Computed values

When Cs2 O1 (R-3m) is measured, the electron affinity is 0.6 eV (approximate). According to HSE06@PBE, Cs2 O1(112̄0) surface (space group R3̄m) (t_film = 6.4 Å) has an electron affinity of 1.4 eV.

Measurements on PbFCl (P4/nmm) find a band gap of 5.2 eV (single crystal, reflection spectroscopy). According to DFT-LDA, matlockite (PbFCl) (space group P4/nmm) has a computed smallest direct gap of 3.229 eV.

According to GGA-PBEsol, Pb1 Se1 Sn1 Te1(1 0 0) surface (space group P4/nmm) (t_film = 8.8 Å) has a computed smallest direct gap of 0.620 eV.

According to GGA-PBEsol, Ag substituting for Mg in hcp Mg (space group P63/mmc) (1 in 36) (remark: doubtful) has a substitution energy of -0.3 eV.

In the lab, bulk Si3N4 (amorphous) shows a band gap of 5.0 eV (stoichiometric). According to r2SCAN meta-GGA, the (0001) surface of β-Si3N4 (space group P63/m) (7.3 Å film) has a computed band gap of 2.4 eV.

According to vdW-DF-cx, the (001) surface of marcasite FeTe2 (space group Pnnm) (5.8 Å film) (remark: doubtful) has a density of states within about 0.2 eV of the Fermi level of 1.305 states/eV per atom.

According to rSCAN, Ta3S2O2 (space group Pm) has a density of states within about 0.4 eV of the Fermi level of 0.331 states/eV per atom.

According to PBE+D3(BJ), a two-dimensional crystal of Hf1 Se6 Ta1 V1 (space group R3) (1-layer-thick film) has a work function of 5.1 eV.

According to GGA-PBEsol, Br1 P1 Sb1 Tl1(112̄0) surface (space group R3m) (t_film = 6.0 Å) has an ionization potential of 5.0 eV.

At the GGA-PBEsol level, rutile WO₂(1 0 0) surface (space group P4₂/mnm) (t_film = 10.0 Å) shows a density of states within about 0.2 eV of the Fermi level of 0.338 states/eV per atom.

According to GGA-PBE, the (11-20) surface of CdScInO4 (space group R3m) (8.7 Å film) has an ionization potential of 5.5 eV.

According to GGA-PBEsol, a (101̄0)-oriented surface of cadmoselite (CdSe) (t_film = 7.4 Å) has a surface energy of 0.3 J/m².

According to PBE0@PBE, a two-dimensional crystal of Mo1 Se1 Te1 (space group P3̄m1) (2-layer) has a computed smallest direct gap of 2.530 eV.

At the r2SCAN meta-GGA level, neutral V_N (next to 3 Ge and 1 Hf) in Ge3 Hf3 N8 (space group Imm2) (28-atom supercell, referenced to the pure elements) shows a formation energy of 2.0 eV.

At the r2SCAN+rVV10 level, a two-dimensional crystal of Br1 I1 Pb1 (space group R3m) (2-layer) (remark: doubtful) shows an electron affinity of 3.7 eV.

At the PW91 level, I substituting for Br in ZrBr3 (space group P63/mcm) (5.56% I) (remark: doubtful) shows a density of states within about 0.4 eV of the Fermi level of 0.297 states/eV per atom.

At the GGA-PBE level, B2 Mn1(112̄0) surface (space group P6/mmm) (t_film = 7.5 Å) (remark: not the ground state) shows a mean distance to the nearest neighbour of 1.876 Å, a distance between the film's outermost nuclei of 6.041 Å and a shortest distance between two atoms of 1.654 Å.

At the GGA-PBEsol level, In_Al in Al1 Co1 (space group P6₃/mmc) (In doping level: 25%) shows a lattice constant a of 2.764 Å, a lattice constant c of 7.760 Å, a mean distance from the doped site to its 12 nearest neighbours of 2.719 Å and a change in volume per atom of 7.788 %.

According to vdW-DF, S4 W1 Zr1 (space group P6̄m2) has a density of states within about 0.4 eV of the Fermi level of 0.176 states/eV per atom.

At the PBE+D3 level, B1 AgCl(0 0 1) surface (t_film = 8.4 Å) (remark: doubtful: it includes the strain energy of another functional's geometry) shows a surface energy of 0.4 J/m².

According to optB86b-vdW, Cs2 La1 Te6 Y1 Zn2 (space group C2/m) (remark: doubtful: it includes the strain energy of another functional's geometry) has an energy of mixing from CsLaZnTe3 and CsYZnTe3 in the Cmcm structure of 0.573 meV/atom.

According to PET-OMAD-S (machine-learned potential), SnC2Si9 (space group Cm) has a bulk modulus of 98 GPa.

According to GGA-PBE, ordered PdGe₀.₅Si₀.₅ (space group Pmn2₁) has a volume of 16 Å³ per atom.

At the DFT-LDA level, Fe1 Mn1 Te2 (space group P3̄m1) (remark: doubtful) shows a density of states within about 0.2 eV of the Fermi level of 0.647 states/eV per atom and a spin polarisation near the Fermi level of -2.18 %.

At the PBE0@PBE level, a (110) film of AlN (about 9 Å thick) shows a computed smallest direct gap of 2.982 eV.

At the DFT-LDA level, C1 N2 Ta3(0 1 0) surface (space group Amm2) (t_film = 13.8 Å) shows a computed band gap of 0.0 eV.

Experimentally, the (001) surface of NaBr (Fm-3m) has a surface energy of 0.178 J/m² ((001) face, extrapolated to 0 K, cleavage or contact angle). At the GGA-PBEsol level, NaCl-type NaBr(0 0 1) surface (t_film = 11.9 Å) shows a surface energy of 0.1 J/m².

According to GGA-PBEsol, neutral V_Li in Li2 O6 Os1 Pt1 (space group R3̄) (40-atom host supercell) has a density of states within about 0.4 eV of the Fermi level of 0.398 states/eV per atom.

According to GGA-PBEsol, the (100) surface of NbNi3 (space group Pmmn) (6.3 Å film) has a surface energy of 2.4 J/m².

As measured, Cu1 Na1 O2 (C2/m) has a = 6.351, b = 2.747, c = 6.103 Å (powder, time-of-flight neutron diffraction, on the paper's own axes). According to GGA-PBE, Cu1 Na1 O2 (space group C2/m) has a lattice constant a of 6.665 Å, a lattice constant b of 2.771 Å and a lattice constant c of 6.121 Å.

According to GGA-PBEsol, Co1 Ge1 Ni1 Si1 (space group Pmc2₁) has a density of states within about 0.2 eV of the Fermi level of 0.346 states/eV per atom.

At the GGA-PBEsol level, the (100) surface of D022 NbAl3 (space group I4/mmm) (5.8 Å film) shows a density of states within about 0.2 eV of the Fermi level of 0.680 states/eV per atom.